DFT results

According to r2SCAN meta-GGA, orthorhombic cesium lutetium cadmium telluride CsLuCdTe3 [Cmcm] has a cell volume per atom of 37.5 Å³/atom. Experiment gives it a volume of 36.40 Å³/atom (293 K, diffraction). At the r2SCAN+rVV10 level, rhombohedral lithium mercury antimonide Li4HgSb2 [R-3m] shows a ΔEf of -0.48 eV/atom.